DFT (PBEsol) gives Ti2MnRh2AuGa2 (P-4m2) a compression modulus of 199 GPa.
BEEF-vdW gives Sc2GaF9 (P-3m1) (-1.2% uniaxial strain along [0001]) (remark: doubtful) a me* of 4.65 mₑ.
DFT (LDA) predicts that Li2PdBr6 (R-3) has a calculated min. direct gap of 1.182 eV.
vdW-DF-C09 gives cesium manganese tribromide (P63/mmc) (+2% biaxial strain in the (0001) plane) (remark: not the ground state) a net magnetic moment μ of 1.00 Bohr magnetons per atom.
DFT (PBEsol) predicts that Au2NiSn (R3m) has a DOS near EF (about ±0.2 eV) of 0.546 states/eV per atom and a mean carrier speed at the Fermi energy of 6.211 10⁵ m/s.
DFT (PBEsol) predicts that Ba6Re2N6O (R-3) (+0.8% biaxial strain in the (0001) plane) has a spin polarization near EF of -2.35 %, a maximum site-projected spin moment of 0.027 μ_B, an E_strain of 1.190 meV per atom and an average in-plane normal stress (+ tensile, − compressive) of 1.077 GPa.
AM05 gives Lu2NbVO8 (I-4m2) a calculated E_gap of 3.40 eV.
DFT (PBEsol) predicts that CuCr4AlSe8 (F-43m) (+2% uniaxial strain along [110]) has a density ρ of 5.504 g/cm^3, an average nearest-neighbor distance of 2.426 Å, a minimum distance from Al to its nearest neighbors of 2.414 Å, a longest center-to-vertex distance in the Al coordination polyhedron of 2.427 Å and a mean transverse strain ε_trans of -0.635 %.
DFT (LDA) predicts that Mn3FeAl4 (P4/mmm) has a DOS near EF (about ±0.2 eV) of 0.794 states/eV per atom, a spin polarization near EF of -55.47 % and a maximum site-projected spin moment of 1.890 μ_B.
PBEsol+DMFT gives VNiAs (Pnma) (+3% uniaxial strain along [100], other dimensions held) a maximum dynamically screened moment of a d shell in the paramagnetic state of 0.342 μ_B, a largest equal-time local magnetic moment of any d shell of 1.958 μ_B and a m*/m_band of 1.389.
DFT (r2SCAN) gives Ta2Nb3Au (Cmmm) a calculated E_gap of 0.00 eV.
DFT (r2SCAN) gives tetragonal perovskite strontium tin oxide an optical absorption threshold at 10 per micron of 4.137 eV, a reflectance at 589 nm of 11.40 %, an index of refraction n for 589 nm light of 2.019, an optical extinction coefficient at a wavelength of 589 nm of 0.000, an index of refraction n for 193 nm light of 2.288 and an optical extinction coefficient at a wavelength of 193 nm of 0.325.
AM05 predicts that MnB4 (Pnnm) (+3% biaxial strain in the (100) plane) has a DOS near EF (about ±0.2 eV) of 0.184 states/eV per atom, a spin polarization near EF of -23.71 % and a maximum site-projected spin moment of 0.597 μ_B.
hybrid DFT (HSE06) gives MgZn2O3 (P-3m1) (+1.6% biaxial strain in the (0001) plane) a volume of 9.9 Å³ per atom.
DFT (r2SCAN) predicts that Co2Pt3Ni3 (Cm) has a calculated E_gap of 0.00 eV.
rev-vdW-DF2 predicts that PtSn2V2S10 (P-3m1) has a spin polarization near EF of 72.14 % and a maximum site-projected spin moment of 1.141 μ_B.
HISS predicts that C3H6S (P21/c) has a calculated E_gap of 3.54 eV.
MACE-MPA-0 (machine-learned potential) predicts that MnLa2C2 (I4/mmm) has a lowest zone-centre optic mode frequency (negative when imaginary) of 102.3 1/cm.
DFT (PBEsol) predicts that NbCo2NiSi5 (P3m1) (+1% uniaxial strain along [1-100]) has a calculated E_gap of 0.00 eV.
DFT (LDA) predicts that Ti3Te4 (R-3) has a calculated E_gap of 0.00 eV.
MACE-MPA-0 (machine-learned potential) predicts that Ti4C2AsSe (P-6m2) has a C44 of 125.2 GPa, a Hill-averaged Poisson ratio of 0.237, a longitudinal sound velocity vl (polycrystalline) of 7.377 km/s, a polycrystalline transverse sound velocity of 4.333 km/s and an elastic Debye temperature θD of 602.8 K.
optB88-vdW predicts that Co2Ga2Se5 (P-3m1) has a volume of 21.6 Å³ per atom.
In experiments on unstrained AgF2 (alpha-AgF2, Pbca), the band gap is 2.2 eV (ceramic, spectroscopic ellipsometry). HSE06+D3(BJ) gives silver difluoride (Immm) (+4.5% biaxial strain in the (010) plane, other dimensions held) a calculated E_gap of 0.00 eV.
DFT (PBEsol) gives KCuGaF6 (C2) a maximum site-projected spin moment of 0.726 μ_B.
TASK predicts that hexagonal lanthanum(III) oxide (P-3m1) (remark: doubtful) has a hole eff. mass (directional harmonic avg.) of 1.921 mₑ.
PET-OMat-S (machine-learned potential) predicts that Pb2Zn5S5Se2 (R3m) has a volume of 24.9 Å³ per atom.
rev-vdW-DF2 predicts that AlB5N5P (P-6m2) has an E_form of 0.94 eV atom⁻¹.
MS0 gives chromous chloride (P21) a net magnetic moment μ of 0.00 Bohr magnetons per atom.
hybrid DFT (HSE06) predicts that Ni2GeS4 (Fd-3m) (+1.5% biaxial strain in the (001) plane) (remark: doubtful: the cells may differ in a second way, such as a distortion that only some of them made, so their differences needn't come from the stated change) has a calculated E_gap of 0.00 eV.
PET-OMAD-S (machine-learned potential) gives Pd2AuAl (P4/mmm) a compression modulus of 168 GPa.
DFT (PBEsol) gives YWF6 (Fm-3m) an E_form of -2.82 eV atom⁻¹.
r2SCAN+D3(BJ) gives Mg4Au3Al (R-3m) a DOS near EF (about ±0.2 eV) of 0.255 states/eV per atom.